Computed values

Crystal & Symmetry & System & Theory & Remark & Ionization energy [eV] & observed \\
\hline
In$_{3}$P$_{2}$As(100) & Imm2 & d$_{slab}$ = 4.2 Å & PBE0 & - & 6.1 & - \\
rutile GeO$_{2}$(001) & P4$_{2}$/mnm & d$_{slab}$ = 5.8 Å & LDA & - & 8.3 & - \\
ordered K$_{0.5}$Rb$_{0.5}$Au(110) & Fm-3m & d$_{slab}$ = 11.6 Å & r2SCAN+rVV10 & - & 3.6 & - \\
LiInO$_{2}$(110) & I4$_{1}$/amd & d$_{slab}$ = 9.2 Å & GGA-PBEsol & - & 5.5 & - \\
Pb5S3Se2 & R-3m & (11-20) surface, 8.5 Å film & GGA-PBE & - & 4.6 & - \\
ordered AlP$_{0.2}$As$_{0.8}$(11-20) & R3m & d$_{slab}$ = 8.0 Å & HSE03 & - & 5.8 & - \\
ordered W$_{0.5}$Mo$_{0.5}$S$_{2}$ & Pmmn & freestanding sheet, 1-layer-thick film & rev-vdW-DF2 & - & 6.0 & - \\
TlVO$_{3}$(010) & Pbcm & d$_{slab}$ = 21.9 Å & PBE+U & - & 6.7 & - \\
InGaNAs & P3m1 & (11-20) surface, 3.8 Å film & GGA-PBE & - & 5.3 & - \\
In$_{2}$S$_{3}$(11-20) & R-3 & d$_{slab}$ = 6.5 Å & r²SCAN & - & 6.5 & - \\
Cs$_{2}$SeBr$_{6}$(111) & Fm-3m & d$_{slab}$ = 18.5 Å & r²SCAN & - & 6.4 & - \\
In$_{4}$GaAs$_{2}$Bi$_{3}$(100) & I-4m2 & d$_{slab}$ = 4.6 Å & GGA-PBE & - & 4.3 & - \\
ordered In$_{0.6}$Ga$_{0.4}$As$_{0.6}$Sb$_{0.4}$(11-20) & R3m & d$_{slab}$ = 8.6 Å & GGA-PBEsol & - & 4.8 & - \\
SnS$_{2}$(110) & I-42d & d$_{slab}$ = 8.7 Å & GGA-PBE & - & 6.6 & SnS2 (P-3m1): ionisation energy 6.54 eV \\
ordered Rb$_{0.5}$Na$_{0.5}$F(110) & P4/mmm & d$_{slab}$ = 10.6 Å & GGA-PBEsol & - & 5.6 & - \\
BAs & - & Si substituting for B in a sheet, substitution level 1/16 & GGA-PBE & - & 4.9 & - \\
BiSbSe$_{2}$Te & - & freestanding sheet & GGA-PBE & - & 5.6 & - \\
ordered Hf$_{0.5}$Ti$_{0.5}$O$_{2}$(100) & I-4m2 & d$_{slab}$ = 3.9 Å & LDA+U & - & 7.4 & - \\
wurtzite HgS(11-20) & P6$_{3}$mc & d$_{slab}$ = 8.3 Å & GGA-PBEsol & - & 5.7 & HgS (phase not stated): ionisation energy 5.9 eV (photoelectric threshold) \\
SrTe & - & thin (110)-oriented layer, ~9 Å thick, outermost Sr replaced by Zn & GGA-PBE & - & 5.7 & - \\
ordered PbTe$_{0.75}$Se$_{0.25}$ & - & freestanding sheet & GGA-PBE & doubtful & 4.6 & - \\
BN & P-6m2 & sheet, 3 layers & SCAN & - & 6.0 & - \\
GaAl$_{2}$P$_{3}$(100) & I-4m2 & d$_{slab}$ = 7.8 Å & PBE+D3 & - & 5.5 & - \\
YScN$_{2}$(110) & P4/mmm & d$_{slab}$ = 11.8 Å & WC & - & 3.0 & - \\
ordered In$_{0.5}$Ga$_{0.5}$N(11-20) & R3m & d$_{slab}$ = 10.2 Å & HSE06@PBE & - & 6.1 & - \\
orthorhombic GeS & - & freestanding sheet, 5 layers thick & PBE+rVV10L & - & 4.9 & GeS (orthorhombic layered, Pnma): ionisation energy 5.74 eV (XPS) \\
TaNbO5 & P21/m & (010) surface, 3.8 Å film & GGA-PBE & - & 6.7 & - \\
hexagonal GaN(10-10) & - & d$_{slab}$ = 8.4 Å & GGA-PBE & - & 5.7 & GaN (P63mc): ionisation energy 7.5 eV (p-type; sum of electron affinity and band gap) \\
MgZnSe2 & P3m1 & (11-20) surface, 10.4 Å film & r2SCAN+D4 & - & 6.2 & - \\
ordered In$_{0.5}$Ga$_{0.5}$Sb(11-20) & P3m1 & d$_{slab}$ = 9.1 Å & GGA-PBE & - & 4.8 & - \\
CaMoS$_{2}$Cl(100) & I-4m2 & d$_{slab}$ = 7.6 Å & GGA-PBE & - & 5.1 & - \\
hexagonal CsCdBr$_{3}$(10-10) & - & d$_{slab}$ = 19.8 Å & GGA-PBE & - & 5.7 & - \\